DFT results

DFT (r2SCAN) gives Ba₅BiIr₄O₁₈ (barium bismuth iridium oxide) in P1, No. 1 (remark: the magnetic order is undecided) a largest atomic magnetic moment of 0.97 μB, a magnetic polarization J of 0.03 T and an energetic preference for ferromagnetism over the lowest-lying alternative ordering of -75 meV per magnetic atom. DFT (r2SCAN) predicts that S2 Sc4 Te3 in C2/m, No. 12 has a net spin moment of 0.0 μB/atom. hybrid DFT (HSE06) gives NaBiTe₂ (sodium bismuth telluride) in R3̄m, No. 166 a calculated minimum direct band gap of 1.84 eV and a bandgap calculated with spin–orbit coupling (SOC) of 0.75 eV. r2SCAN+U predicts that the (010) surface of Cu3Nb2O8 in P-1 has a surface energy of 1.0 J/m². DFT (r2SCAN) gives the (0001) surface of Nb2Ru3Ge2 in R3m (remark: may be polar) a surface energy of 1.8 J/m². DFT (r2SCAN) predicts that the (110) Ge1 In7 Ir1 O8 surface in F4̄3m, No. 216 has an E_ads(H₂O) on a metal or metalloid ion of -1.21 eV, an E_ads(CO) on a metal or metalloid ion of -0.32 eV and a cation-site adsorption energy of CO relative to that of H₂O of 0.89 eV. a hybrid's calculation of manganese's light (HSE06 ΔSCF on r2SCAN+U's structure, scaled to measurement) gives RbCd₂Cl₅ (rubidium cadmium chloride) in Cmcm, No. 63 a photon energy of Mn(II) emission of 1.824 eV. DFT (r2SCAN) gives the Th-Co-Cd compound Th₃CoCd₃ in Fd3̄m, No. 227 a net spin moment of 0.0 μB/atom. DFT (r2SCAN) gives the (101̄0) surface of U-Pt-Al compound U₂PtAl₃ in P6₃/mmc, No. 194 (remark: on (10−10), next to Al and U) an activation barrier Ea for N₂(ads) dissociation calculated with the r2SCAN functional of 0.80 eV and a final-state energy for N₂ dissociation onto adjacent sites (r2SCAN) of -4.53 eV. r2SCAN+rVV10 gives Hg2 S1 Se1 in P4̄m2, No. 115 an average volume per atom of 27 A^3/atom. DFT (PBEsol) predicts that the (102) surface of Ca₅Si₃ (calcium silicide) in I4/mcm, No. 140 has an E_vac − EF of 3.0 eV. DFT (r2SCAN) predicts that Zr₃NbC₄ (zirconium niobium carbide) in R3̄m, No. 166 has a r2SCAN full-QHA average linear CTE at 300 K of 6.4 ppm/°C and a proportion of the positive part of the thermal expansion coefficient α at 300 K cancelled by phonons with Grüneisen parameter γ < 0, from the r2SCAN functional of 0.00 %. hybrid DFT (HSE06) gives Bi₃ScO₆ (bismuth scandium oxide) in R3̄, No. 148 a calculated VBM–CBM gap of 3.5 eV. DFT (r2SCAN) gives Ca3In2O6 in Pmc21 (remark: no self-trapped carrier was found) an energy gain on self-trapping of an excess electron of 0.00 eV. DFT (r2SCAN) predicts that the (110) As12 Be8 P4 Sn7 Ti1 surface in P1, No. 1 (remark: perhaps lowered by a distortion) has a surface energy of 0.9 J/m². the study of a defect (r2SCAN, against HSE06's band edges, with one trapped carrier's self-interaction removed) gives calcium incorporated on the indium sublattice in InAl₃P₄ (indium aluminum phosphide) in P4̄3m, No. 215 a defect formation energy at mid-gap under the most favorable growth conditions of 2.05 eV.